Calculated properties

PBE gives the (110) surface of NiIn4 in Ccce (5.4 Å film) (remark: doubtful) a DOS within ~0.2 eV of E_F of 0.582 states/eV per atom. PBE predicts that monoclinic Si₃GeO₈ in No. 12 has a ΔE_f of -2.28 eV per atom. PBEsol predicts that the neutral point defect Znᵢ in monoclinic Cd₂Zn₃S₅ in No. 8 (30-atom cell, from the pure elements) has a defect formation energy of 2.45 eV. PBEsol gives the tetragonal aluminum antimonide(100) surface in No. 119 (16.3 Å film) an E_vac − E_F of 4.15 eV. In experiments on AlSb (zincblende, F-43m), the work function is 4.86 eV. r2SCAN predicts that the tetragonal Th₂Cu(101) surface in No. 140 (4.4 Å film) has an avg. NN distance r_NN of 2.790 Å, a film thickness (nucleus to nucleus) of 2.788 Å and a smallest interatomic separation of 2.611 Å. PBE+D3 gives rhombohedral Na₂Li₄InSb in No. 166 a DOS within ~0.4 eV of E_F of 0.322 states/eV per atom. PBEsol predicts that the neutral point defect v_Hg (next to 1 Se and 3 Te) in trigonal Hg₃Zn₃Se₅Te in No. 156 (36-atom cell, from the pure elements) has a defect formation energy of 0.31 eV. SevenNet-l3i5 (machine-learned potential) predicts that orthorhombic Na₂BaCdSb₂ in No. 26 has a Debye temperature from elastic constants of 131.2 K. WC gives the tetragonal TiCd(100) surface in No. 129 (10.0 Å film) (remark: doubtful: it includes the strain energy of another functional's geometry) an E_surf of 1.54 J/m². PBEsol predicts that the point defect Si_In (site 2 of 4) in trigonal InGaN₂ in No. 156 (8.33% Si) has a unit-cell parameter a of 3.327 Å, a c-axis length of 21.88 Å, a mean dopant–neighbour distance over the 4 closest atoms of 1.774 Å and a ΔV/V (per-atom volumes) of -2.159 %. PBE gives Ta2AsP in Imm2 a unit-cell parameter a of 3.381 Å, a cell length b of 3.420 Å, a c-axis length of 11.60 Å, a density ρ of 11.58 g/cm³, an avg. NN distance r_NN of 2.562 Å and a smallest interatomic separation of 2.533 Å. PBE predicts that the trigonal CdMnTe₂(101̄0) surface in No. 164 (14.7 Å film) (remark: not the ground state) has a DOS within ~0.2 eV of E_F of 0.304 states/eV per atom, a spin polarization P close to the Fermi level of 0.67 % and a maximum local spin moment of 4.216 Bohr magnetons. WC gives orthorhombic Fe₃NiP₂ in No. 31 (remark: doubtful: it includes the strain energy of another functional's geometry) a ΔE_f of -0.54 eV per atom. PBE gives the orthorhombic gallium(010) surface in No. 64 (19.1 Å film) a DOS within ~0.2 eV of E_F of 0.435 states/eV per atom. PBEsol predicts that monoclinic MoAg in No. 11 has a smallest interatomic separation of 2.567 Å. MACE-MPA-0+D3(BJ) (machine-learned potential) predicts that the scheelite-type lutetium orthovanadate(001) surface in No. 88 (11.0 Å film) has an E_surf of 1.00 J/m². HSE06@PBE predicts that the (11-20) surface of MgZn3S2Se2 in P3m1 (10.0 Å film) has a CBM depth below vacuum of 3.42 eV. r²SCAN+rVV10 gives the point defect Ga_Si (next to 4 Ge) in orthorhombic Sn₂Si₄C₃Ge₃ in No. 25 (1 in 8) a DOS within ~0.4 eV of E_F of 0.088 states/eV per atom. SevenNet-0 (machine-learned potential) gives a sheet of HfZrSeS2O3 a ΔE_f of -1.79 eV per atom. PBE gives the rhombohedral VWCN(112̄0) surface in No. 160 (6.1 Å film) an E_vac − E_F of 4.35 eV. PBE gives the monoclinic MnCu₅(001) surface in No. 10 (12.7 Å film) an E_vac − E_F of 4.59 eV. GFN1-xTB (tight binding) gives the point defect Sb_Si (site 4 of 5) in rhombohedral Ge₃Si₅ in No. 160 (1 in 20) a calculated E_gap (HOMO-LUMO) of 0.000 eV. LDA predicts that a 2D sheet of gamma-indium monoselenide (2 layers) has a CBM depth below vacuum of 5.01 eV. In experiments on InSe (layered, R3m), the electron affinity is 4.45 eV (few layers). PBE predicts that Fe substituting for Ru in RuCo3GeSi3 in R3 (1 in 4) has a DOS within ~0.4 eV of E_F of 0.539 states/eV per atom, a spin polarization P close to the Fermi level of -28.33 %, a total magnetic moment per cell of 3.946 Bohr magnetons and a maximum local spin moment of 0.683 Bohr magnetons. PBEsol gives the (100) surface of Ge3Si in C2/m (13.0 Å film, hydrogen-capped) an IP of 4.47 eV. PBE+D3(BJ) predicts that a 2D sheet of monoclinic Hf₂ZrS₅Se in No. 8 (1 layer) has a cleaving energy of 0.40 J/m². PBE gives the point defect Bi_Sn in tetragonal SnSi₄C₅ in No. 119 (1 in 5) a unit-cell parameter a of 3.193 Å, a c-axis length of 22.76 Å, a mean dopant–neighbour distance over the 4 closest atoms of 2.205 Å and a ΔV/V (per-atom volumes) of 0.594 %. r²SCAN+D3(BJ) gives a sheet of 1T-TaS2 in P-3m1 (3 layers) a cleaving energy of 0.48 J/m². HSE06 predicts that the (010) surface of SnGeSi4 in Cm (6.0 Å film, hydrogen-capped) has a CBM depth below vacuum of 3.03 eV. PBE gives the orthorhombic MgZn(100) surface in No. 59 (9.3 Å film) an E_vac − E_F of 3.49 eV. PBEsol predicts that the baddeleyite-type titanium dioxide(010) surface (4.9 Å film) has an E_surf of 1.77 J/m². Experimentally, TiO2 (rutile, P42/mnm) has a mean surface energy of 2.2 J/m² (calorimetry). mBJ gives O substituting for N (site 3 of 4) in Ga5ScN6 in R3 (1 in 12) a calculated largest energy gap near the Fermi level of 2.896 eV and a calculated E_gap (HOMO-LUMO) of 0.000 eV.